First-principles data

Q: What does r2SCAN give for VFe2Ru (space group F-43m)?
A: The shear modulus μ is 98.4 GPa, the E-modulus is 253 GPa, the Poisson's ratio (μ) is 0.29, the density ρ is 8.65 g/cm3, the bulk modulus is 197 GPa and the Ranganathan–Ostoja-Starzewski anisotropy index is 0.09.

Task: estimate the r2SCAN result for ZrTi7N8 (space group Fm-3m).
Answer: imaginary dielectric function ε2 (interband only) at 0.5 eV 33, imaginary dielectric function ε2 (interband only) at 0.75 eV 9.5, imaginary dielectric function ε2 (interband only) at 1 eV 5.0, imaginary dielectric function ε2 (interband only) at 1.25 eV 3.8, imaginary dielectric function ε2 (interband only) at 1.5 eV 2.1 and imaginary dielectric function ε2 (interband only) at 2 eV 1.6

Q: What does r2SCAN give for Sc10C3Bi4 (space group I4/mmm)?
A: The ΔEf is -0.8 eV atom⁻¹.

Q: What does r2SCAN+rVV10 give for C8H7CoNO5 (space group P-1)?
A: The C24 is 2.2 GPa, the C25 is 3.6 GPa, the C26 is 9.3 GPa, the C34 is 34.2 GPa, the C35 is -6.4 GPa and the C36 is 0.7 GPa.

Q: What does r2SCAN give for LaCu3Si (space group I4mm) (remark: metallic, and in good metals electrons carry most of the heat)?
A: The bulk-to-shear modulus ratio is 5.81, the speed of longitudinal sound waves is 4.28 km/s, the transverse sound velocity is 1.60 km/s, the mean acoustic wave velocity is 1.82 km/s, the characteristic Debye temperature Θ is 210 K and the minimum lattice thermal conductivity is 0.63 W/(m·K).

Q: What does r2SCAN+rVV10 shifted to the HSE06 gap give for NaLi2SbCl8 (space group P-1)?
A: The refractive index for 589 nm light polarised at an angle of 24° to the b-axis is 1.76, the n(589 nm) at 23° from c is 1.91 and the principal refractive index at 589 nm (28° from a) is 2.02.

Q: What does r2SCAN give for La2Sn5 (space group Cmmm)?
A: The cell volume per atom is 28 Å^3/atom.
Measurements on La2Sn5 (Cmmm) find a volume of 27.70 Å³/atom (293 K, diffraction).

Task: estimate the r2SCAN result for URuH5 (space group Immm).
Answer: average net Bader charge per U atom 1.98 e, average net Bader charge per Ru atom 0.07 e and average net Bader charge per H atom -0.41 e

Task: estimate the r2SCAN result for HfTa5 (space group Cmmm).
Answer: calculated SOC-corrected band gap 0.00 eV

Task: estimate the r2SCAN result for Hf3Zr3GaBi2 (space group P-62m).
Answer: mean interband ε″ (800–2500 nm) 33

Task: estimate the r2SCAN result for Ca2YAu6 (space group C2/m).
Answer: N_3d(EF) of Ca in states/(eV·Ca atom) 0.31, N_4d(EF) of Y in states/(eV·Y atom) 0.61 and N_5d(EF) of Au in states/(eV·Au atom) 0.040

Task: estimate the r2SCAN result for TiNbNi (space group Fddd).
Answer: ρλ along the worst axis 20.9 ×10⁻¹⁶ Ω m² and spin polarization of the current -12 %

Q: What does r2SCAN+U give for TlCu(SO4)2 (space group P-3)?
A: The Cu local moment is 1.02 Bohr magnetons.

Task: estimate the r2SCAN result for ZrZnIn (space group Amm2).
Answer: number of electrons in occupied 5p states per In atom 2.5 and DOS-weighted average of E − EF over occupied In 5p states -2.93 eV

Q: What does r2SCAN give for Sc2Zn16In (space group R3m)?
A: The calculated band gap is 0.0 eV.

Q: What does r2SCAN give for SrPdSn (space group P-62m)?
A: The average net Bader charge per Sr atom is 1.34 e, the average net Bader charge per Pd atom is -1.05 e and the average net Bader charge per Sn atom is -0.28 e.

Task: estimate the r2SCAN shifted to the HSE06 gap result for CuSbOS (space group Pbcm).
Answer: index of refraction for a-polarized light (589 nm) 3.08, index of refraction along b at a wavelength of 589 nm 3.07 and nc(589 nm) 3.50

Task: estimate the r2SCAN result for Pd9InSn2 (space group P4/mmm).
Answer: real part of the dielectric constant at a wavelength of 633 nm -12 and imaginary dielectric function ε2(633 nm) 34

Q: What does r2SCAN give for TmPtSn (space group P-62m) (remark: 4f levels left out)?
A: The calculated SOC-corrected band gap is 0.00 eV.

Q: What does r2SCAN give for ZrCoH3 (space group Cmcm) (remark: metallic, and in good metals electrons carry most of the heat)?
A: The bulk-to-shear modulus ratio is 1.79, the speed of longitudinal sound waves is 6.40 km/s, the transverse sound velocity is 3.62 km/s, the mean acoustic wave velocity is 4.03 km/s, the characteristic Debye temperature Θ is 600 K and the minimum lattice thermal conductivity is 1.9 W/(m·K).

Task: estimate the r2SCAN+rVV10 result for C8H18Cl2Cu2S2 (space group P21/c).
Answer: effective mass of electrons at an angle of 20° to [101] 2.6 m₀, electron effective mass along b 4.2 m₀ and effective mass of electrons at an angle of 4° to [10−1] 7.4 m₀

Q: What does r2SCAN give for MgCoSi (space group P4/nmm)?
A: The shortest Co–Si distance is 2.28 angstrom and the shortest Mg–Co distance is 2.75 angstrom.

Task: estimate the r2SCAN result for TiAuGa (space group Immm).
Answer: average net Bader charge per Ti atom 1.33 e, average net Bader charge per Au atom -1.29 e and average net Bader charge per Ga atom -0.04 e

Task: estimate the r2SCAN result for Ni2GeSe3 (space group Cc).
Answer: shortest Ni–Se distance 2.29 angstrom and shortest Ge–Se distance 2.47 angstrom

Task: estimate the r2SCAN result for YbPtSi (space group Pnma).
Answer: number of electrons in occupied 5d states per Yb atom 2.0, DOS-weighted average of E − EF over occupied Yb 5d states -3.86 eV, number of electrons in occupied 4f states per Yb atom 13.6, DOS-weighted average of E − EF over occupied Yb 4f states -0.35 eV, number of electrons in occupied 5d states per Pt atom 8.9 and DOS-weighted average of E − EF over occupied Pt 5d states -3.98 eV

Task: estimate the r2SCAN result for Cu2TiS3 (space group Cc).
Answer: ⟨V_Bader⟩(Cu) 13.4 Å³, ⟨V_Bader⟩(Ti) 10.6 Å³ and ⟨V_Bader⟩(S) 24.7 Å³

Task: estimate the r2SCAN result for CoZn7 (space group Fm-3m).
Answer: average net Bader charge per Co atom -0.13 e and average net Bader charge per Zn atom 0.02 e

Task: estimate the r2SCAN+rVV10 result for C4H9NaO7 (space group P-1).
Answer: electron effective mass m* 4.00 m₀

Q: What does r2SCAN give for Y6AgAl2 (space group Immm)?
A: The number of electrons in occupied 4d states per Y atom is 2.0, the DOS-weighted average of E − EF over occupied Y 4d states is -1.13 eV, the number of electrons in occupied 4d states per Ag atom is 9.7, the DOS-weighted average of E − EF over occupied Ag 4d states is -4.86 eV, the number of electrons in occupied 3p states per Al atom is 2.6 and the DOS-weighted average of E − EF over occupied Al 3p states is -1.61 eV.

Task: estimate the r2SCAN result for Ac2Au4ZnSi3 (space group P-4m2).
Answer: number of electrons in occupied 3d states per Zn atom 10, DOS-weighted average of E − EF over occupied Zn 3d states -7.63 eV, number of electrons in occupied 3p states per Si atom 3.1 and DOS-weighted average of E − EF over occupied Si 3p states -3.48 eV

Task: estimate the r2SCAN result for the 99Ru Mössbauer spectrum of LaRuAl11 (space group C2/m).
Answer: isomeric shift of ruthenium referred to Ru metal -0.40 mm/s, Mössbauer quadrupole coupling of ruthenium -0.07 mm/s, Ru-site Vzz -0.89 ×10²¹ V/m² and EFG asymmetry parameter η at the Ru site 0.69

Task: estimate the r2SCAN result for antiperovskite Ti3InN.
Answer: reflectance at 450 nm 55 %, reflectance at 550 nm 52 %, reflectance at 633 nm 47 % and reflectance at 650 nm 46 %